DFT results

sodium niobium oxide (NaNbO3) (space group R3m, rhombohedral) by r2SCAN -> calculated band gap 2.85 eV [experiment: NaNbO3 (perovskite, Pbcm): band gap 3.3 eV]
LiAlWSiN4 (space group R3m, rhombohedral), temperature: 300 by Boltzmann equation in r2SCAN -> mean lattice thermal conductivity in r2SCAN at 300 K 104.2 W/(m K), mean width of the phonons, as a share of their frequency, at 300 K by the Boltzmann equation in r2SCAN 0.30 %, share of the lattice thermal conductivity that is tunnelling between modes at 300 K by the Boltzmann equation in r2SCAN 0.18 %
Li2MgTaNb3O8 (space group R-3m), gap: G0W0 by G0W0@r2SCAN -> calculated least direct gap by G0W0, before the exciton 2.63 eV
Ca2(CN2)Cl2 (space group C2/m, monoclinic) by r2SCANh -> net magnetic moment 0.00 μB per atom
Hf(TeO3)2 (space group P2_1/c, monoclinic) by r2SCAN+rVV10 -> bulk modulus 71 GPa
chromium iridium nitride (Cr3IrN) (space group Pm-3m, cubic) by OFR2 -> net magnetic moment 0.17 μB per atom
Rb2Si4O9 (space group P-1), (001) surface by r2SCAN -> surface energy 0.19 J/m²
hafnium tantalum carbide (HfTaC2) (space group R-3m, rhombohedral) by G0W0@r2SCAN -> lifetime of electrons at 2 eV by G0W0 10.5 fs, inelastic mean free path of electrons at 2 eV by G0W0 8.5 nm, inelastic mean free path of electrons at 5 eV by G0W0 1.9 nm, lifetime of holes at 2 eV by G0W0 17.7 fs, inelastic mean free path of holes at 2 eV by G0W0 13.0 nm
Be3SiAs2Te2 (space group P-4m2, tetragonal) by r2SCAN -> volume 20.7 Å³ per atom
mercury beryllium telluride (HgBeTe2) (space group Pna2_1, orthorhombic), carriers: both by HSE06 -> electron mass in HSE06, in the lightest direction 0.18 mₑ, electron mass in HSE06, in the heaviest direction 1.22 mₑ, density-of-states mass of the electrons in HSE06 0.40 mₑ, assured density-of-states mass of the electrons in HSE06 0.40 mₑ, complexity factor of the electrons in HSE06 1.4, assured complexity factor of the electrons in HSE06 1.4
β-AuSe by rev-vdW-DF2 -> formation energy -0.06 eV per atom [experiment: formation enthalpy -1.9 kcal/mol (α, 298 K)]
Zn2GaO2N (space group Cmc21), (130) surface by r2SCAN -> surface energy 1.37 J/m²
Si2CS2 (space group I-4m2, tetragonal) by rev-vdW-DF2 -> density 2.68 g/cm³, energy above competing phases 93 meV/atom
bismuth ruthenium oxide (BiRuO4) (space group P2_1/c, monoclinic) by PBEsol+U, on the structure from r2SCAN+U, of the electrons alone, at long wavelengths -> refractive index 4.248, birefringence 0.810
Co-Ga-Al compound CoGaAl (space group Pnma, orthorhombic) by r2SCAN -> shear modulus 69 GPa, Young's modulus 172 GPa
CaGa2AlON3 (space group P6_3mc, hexagonal) by r2SCAN -> Debye mean of the sound speeds 5.21 km/s, highest sound speed in any direction 8.82 km/s, lowest sound speed in any direction 4.44 km/s, acoustic impedance of a polycrystal 37.9 MRayl, least lattice thermal conductivity at 300 K by Cahill's model 1.41 W/(m K)
potassium actinium telluride (KAcTe2) (space group P6_3/mmc, hexagonal) by r2SCAN+rVV10 -> bulk modulus 26 GPa
magnesium molybdenum boride (MgMoB4) (space group P6/mmm, hexagonal) by r2SCAN -> calculated band gap 0.00 eV
CaMgMn2O4 (space group Pmn21) by r2SCAN, with HSE06's ε∞ -> static dielectric constant 7.6
La3TiN4F (space group I4/mcm, tetragonal) by r2SCAN with the gap of HSE06, with independent particles -> film's extinction coefficient k at 532 nm 0.01, film's refractive index n at 532 nm 2.92
potassium indium tin phosphide (KInSnP2) (space group R3m, rhombohedral) by the RPA on the rivals' mixture (on r2SCAN's orbitals) -> energy above the rivals' mixture by the RPA 42 meV per atom
Lu-Pt-Sn compound LuPtSn (space group F-43m, cubic) by r2SCAN -> mean ε2 of the transitions between bands from 800 to 2500 nm 11.7, mean absorption of a small sphere in water from 700 to 1350 nm 16.1 μm² per μm³, mean absorption of a small sphere in water from 400 to 700 nm 9.7 μm² per μm³
Mg2Ni3O8 (space group C2/m) by r2SCAN+U -> bulk modulus 160 GPa
TaNbMo2 (space group Fm-3m) by r2SCAN -> bulk modulus 235 GPa
TlSbP2S6 (space group P2_1, monoclinic), (100)-oriented surface by r2SCAN -> surface energy 0.13 J/m²
VSi2N4 (space group P6_3/mmc, hexagonal) by r2SCAN+rVV10 -> density 3.91 g/cm³, energy above competing phases 93 meV/atom, cohesive energy 6.04 eV/atom
Cs3K3Pd2PtC6 (space group C2, monoclinic) by r2SCAN -> net magnetic moment 0.00 μB per atom
NaLi4F5 (space group Cmc21) by r2SCAN -> net magnetic moment 0.00 μB per atom
LiSbSe2 (space group Fd-3m, cubic) by r2SCAN+rVV10 -> bulk modulus 45 GPa
Sc3AlN2 (space group P63/mmc) by r2SCAN -> bulk modulus 134 GPa
TaSiAs (space group P4/nmm, tetragonal) by r2SCAN+rVV10 -> volume 16.0 Å³ per atom [experiment: volume 16.03 Å³/atom (diffraction)]
InGeSiP (space group Pmn2_1, orthorhombic), start: r²SCAN by GW (G0W0@r2SCAN) -> calculated band gap 1.48 eV